compound	symmetry	system	functional	remark	result	experiment
ZrPtPdMg	F-43m	-	r2SCAN meta-GGA	-	volumetric mass density 10.04 g/cm³; mean nearest-neighbour (NN) spacing 2.819 angstrom; lattice parameter a 6.511 angstrom; ⟨dNN⟩ (Mg site, 8-fold coordination) 2.819 angstrom	-
ordered Zn0.5Cd0.5Ti2O5	Amm2	-	HSE06 hybrid DFT	-	volumetric mass density 3.951 g/cm³; mean nearest-neighbour (NN) spacing 1.825 angstrom; lattice parameter a 11.64 angstrom; b-axis lattice constant 3.671 angstrom; c-axis length 10.41 angstrom; average bond length from Zn to its 4 closest atoms 2.059 angstrom	-
Pt4AsP6N	P1	-	r2SCAN meta-GGA	-	volumetric mass density 9.519 g/cm³; mean nearest-neighbour (NN) spacing 2.158 angstrom; lattice parameter a 5.683 angstrom; b-axis lattice constant 5.691 angstrom; c-axis length 5.691 angstrom; ⟨dNN⟩ for N 1.682 angstrom	-
AgCr2BiCl8	I422	-	HSE06 hybrid DFT	not the ground state	volumetric mass density 4.062 g/cm³; mean nearest-neighbour (NN) spacing 2.468 angstrom; lattice parameter a 6.736 angstrom; c-axis length 12.69 angstrom; d_avg (Cl site to first-shell neighbours) 2.381 angstrom	-
Cu3NiAl8	Pm-3m	-	r2SCAN meta-GGA	-	volumetric mass density 4.147 g/cm³; mean nearest-neighbour (NN) spacing 2.443 angstrom; lattice parameter a 5.711 angstrom; ⟨dNN⟩ (Cu site, 8-fold coordination) 2.488 angstrom	-
CdSnSSe	R-3m	-	r2SCAN meta-GGA	-	volumetric mass density 5.965 g/cm³; mean nearest-neighbour (NN) spacing 2.836 angstrom; lattice parameter a 4.085 angstrom; c-axis length 39.55 angstrom; ⟨dNN⟩ (Cd site, 6-fold coordination) 2.814 angstrom	-
LaSnSbSe6	P312	-	r2SCAN meta-GGA	-	volumetric mass density 5.350 g/cm³; mean nearest-neighbour (NN) spacing 2.710 angstrom; lattice parameter a 6.791 angstrom; c-axis length 6.631 angstrom; ⟨dNN⟩ (Se site, 2-fold coordination) 2.674 angstrom	-
Sc4S3O5	Cm	-	r2SCAN meta-GGA	-	volumetric mass density 3.042 g/cm³; mean nearest-neighbour (NN) spacing 1.943 angstrom; lattice parameter a 16.04 angstrom; b-axis lattice constant 3.498 angstrom; c-axis length 7.497 angstrom; conventional-cell β 112.5 °	-
ordered CaPd2Si0.5Ge0.5As	Amm2	-	r2SCAN meta-GGA	-	volumetric mass density 6.832 g/cm³; mean nearest-neighbour (NN) spacing 2.564 angstrom; c-axis length 10.15 angstrom; average bond length from Si to its 5 closest atoms 2.398 angstrom; average bond length from Ge to its 5 closest atoms 2.492 angstrom	-
HgBe2S2Te	P3m1	-	r2SCAN meta-GGA	-	volumetric mass density 5.522 g/cm³; mean nearest-neighbour (NN) spacing 2.268 angstrom; lattice parameter a 3.576 angstrom; c-axis length 22.29 angstrom; ⟨dNN⟩ (Be site, 4-fold coordination) 2.208 angstrom	-
Ga4BSb5	Imm2	-	r2SCAN meta-GGA	-	volumetric mass density 5.647 g/cm³; mean nearest-neighbour (NN) spacing 2.508 angstrom; lattice parameter a 4.209 angstrom; b-axis lattice constant 21.08 angstrom; c-axis length 5.956 angstrom; ⟨dNN⟩ (B site, 4-fold coordination) 2.373 angstrom	-
SiSeS	I212121	-	r2SCAN meta-GGA	-	volumetric mass density 3.161 g/cm³; mean nearest-neighbour (NN) spacing 2.190 angstrom; lattice parameter a 5.615 angstrom; b-axis lattice constant 5.821 angstrom; c-axis length 8.945 angstrom; average bond length from S to its 2 closest atoms 2.145 angstrom	SiSeS (phase not stated): density 2.67 g/cm³ (orthorhombic, shock-synthesised, X-ray density)
ordered Ta0.5Nb0.5OI2	Cm	-	HSE06+D3	-	volumetric mass density 6.161 g/cm³; mean nearest-neighbour (NN) spacing 2.370 angstrom; lattice parameter a 15.79 angstrom; b-axis lattice constant 3.855 angstrom; c-axis length 7.469 angstrom; conventional-cell β 105.3 °	-
Cs2TeS2	Cmc21	-	r2SCAN meta-GGA	-	volumetric mass density 4.074 g/cm³; mean nearest-neighbour (NN) spacing 2.877 angstrom; lattice parameter a 7.888 angstrom; b-axis lattice constant 11.42 angstrom; c-axis length 8.280 angstrom; average bond length from Te to its 2 closest atoms 2.413 angstrom	a = 7.834, b = 11.267, c = 8.23 Å (on the paper's own axes)
TaV3N4	Cmm2	-	r2SCAN meta-GGA	-	volumetric mass density 8.866 g/cm³; mean nearest-neighbour (NN) spacing 2.080 angstrom; lattice parameter a 5.405 angstrom; b-axis lattice constant 5.592 angstrom; c-axis length 4.831 angstrom; ⟨dNN⟩ (V site, 6-fold coordination) 2.098 angstrom	-
YZnAs	P-6m2	-	r2SCAN meta-GGA	-	volumetric mass density 6.364 g/cm³; mean nearest-neighbour (NN) spacing 2.653 angstrom; lattice parameter a 4.193 angstrom; c-axis length 3.928 angstrom; ⟨dNN⟩ (Zn site, 3-fold coordination) 2.421 angstrom	-
AlVO4	F-43m	+2% biaxial strain in the (001) plane	HSE06 hybrid DFT	-	volumetric mass density 1.879 g/cm³; mean nearest-neighbour (NN) spacing 1.700 angstrom; shortest V–neighbor distance in the first coordination shell 1.690 angstrom; maximum first-shell V–neighbour separation r_max 1.690 angstrom; strain perpendicular to the (001) plane -3.061 %	-
HfPb2GeO8	Cmm2	-	r2SCAN meta-GGA	-	volumetric mass density 8.867 g/cm³; mean nearest-neighbour (NN) spacing 1.993 angstrom; lattice parameter a 6.767 angstrom; b-axis lattice constant 6.774 angstrom; c-axis length 6.484 angstrom; ⟨dNN⟩ (Pb site, 6-fold coordination) 2.174 angstrom	-
SrF2	Pnnm	-	DFT (PBEsol)	-	volumetric mass density 3.621 g/cm³; mean nearest-neighbour (NN) spacing 2.400 angstrom; lattice parameter a 5.405 angstrom; b-axis lattice constant 5.545 angstrom; c-axis length 3.844 angstrom; ⟨dNN⟩ (Sr site, 6-fold coordination) 2.414 angstrom	SrF2 (Fm-3m): density 4.24 g/cm³ (theoretical full density)
BeSe	P-3m1	-	r2SCAN+D3(BJ)	-	volumetric mass density 4.000 g/cm³; mean nearest-neighbour (NN) spacing 2.221 angstrom; lattice parameter a 3.638 angstrom; c-axis length 6.375 angstrom; shortest distance between beryllium and a neighbouring atom 2.221 angstrom	BeSe (sphalerite, F-43m): density 4.315 g/cm³
InSe	F-43m	-	r2SCAN+D3(BJ)	-	volumetric mass density 4.738 g/cm³; mean nearest-neighbour (NN) spacing 2.804 angstrom; lattice parameter a 6.476 angstrom; shortest distance between indium and a neighbouring atom 2.804 angstrom	InSe (phase not stated): density 5.55 g/cm³
NaAlSbH	P63mc	-	HSE06 hybrid DFT	-	volumetric mass density 3.200 g/cm³; mean nearest-neighbour (NN) spacing 2.140 angstrom; lattice parameter a 4.299 angstrom; c-axis length 11.20 angstrom; ⟨dNN⟩ (Sb site, 3-fold coordination) 2.661 angstrom	-
ReMo2S5Te	Cm	-	r2SCAN+D3(BJ)	-	volumetric mass density 6.469 g/cm³; mean nearest-neighbour (NN) spacing 2.423 angstrom; lattice parameter a 5.581 angstrom; b-axis lattice constant 9.607 angstrom; c-axis length 6.604 angstrom; conventional-cell β 105.1 °	-
ordered Sn0.25Si0.5Ge0.25	Imm2	-	r2SCAN meta-GGA	-	volumetric mass density 4.275 g/cm³; mean nearest-neighbour (NN) spacing 2.459 angstrom; lattice parameter a 4.053 angstrom; b-axis lattice constant 13.43 angstrom; c-axis length 7.065 angstrom; average bond length from Si to its 4 closest atoms 2.453 angstrom	-
Li6AgAuO2	P-6m2	-	HSE06 hybrid DFT	-	volumetric mass density 4.032 g/cm³; mean nearest-neighbour (NN) spacing 2.075 angstrom; lattice parameter a 5.848 angstrom; c-axis length 5.264 angstrom; ⟨dNN⟩ (Li site, 2-fold coordination) 1.857 angstrom	-
Hf4SSe7	P3m1	-	r2SCAN+D3(BJ)	-	volumetric mass density 7.233 g/cm³; mean nearest-neighbour (NN) spacing 2.646 angstrom; lattice parameter a 3.736 angstrom; c-axis length 24.67 angstrom; ⟨dNN⟩ (Hf site, 6-fold coordination) 2.652 angstrom	-
Cd2BeSeTe2	P3m1	-	r2SCAN meta-GGA	-	volumetric mass density 5.471 g/cm³; mean nearest-neighbour (NN) spacing 2.536 angstrom; lattice parameter a 4.313 angstrom; c-axis length 10.70 angstrom; ⟨dNN⟩ (Be site, 4-fold coordination) 2.499 angstrom	-
ZrNbCN	P21/m	-	r2SCAN meta-GGA	-	volumetric mass density 7.421 g/cm³; mean nearest-neighbour (NN) spacing 2.237 angstrom; lattice parameter a 5.561 angstrom; b-axis lattice constant 3.208 angstrom; c-axis length 5.595 angstrom; conventional-cell β 109.6 °	-
TaRuRhAl	I-4m2	-	r2SCAN meta-GGA	-	volumetric mass density 11.64 g/cm³; mean nearest-neighbour (NN) spacing 2.681 angstrom; lattice parameter a 4.191 angstrom; c-axis length 6.688 angstrom; ⟨dNN⟩ (Ru site, 12-fold coordination) 2.775 angstrom	-
In3PO7	R3m	-	r2SCAN meta-GGA	-	volumetric mass density 5.293 g/cm³; mean nearest-neighbour (NN) spacing 1.798 angstrom; lattice parameter a 8.445 angstrom; c-axis length 7.427 angstrom; ⟨dNN⟩ (In site, 5-fold coordination) 2.128 angstrom	-
Hf8Al3Pb	P422	-	r2SCAN meta-GGA	-	volumetric mass density 11.36 g/cm³; mean nearest-neighbour (NN) spacing 2.799 angstrom; lattice parameter a 6.836 angstrom; c-axis length 5.368 angstrom; average bond length from Pb to its 10 closest atoms 2.933 angstrom; average bond length from Al to its 10 closest atoms 2.859 angstrom	-
NaLi2As	Fm-3m	-	r2SCAN meta-GGA	-	volumetric mass density 2.863 g/cm³; mean nearest-neighbour (NN) spacing 2.761 angstrom; lattice parameter a 6.377 angstrom; ⟨dNN⟩ (As site, 8-fold coordination) 2.761 angstrom	-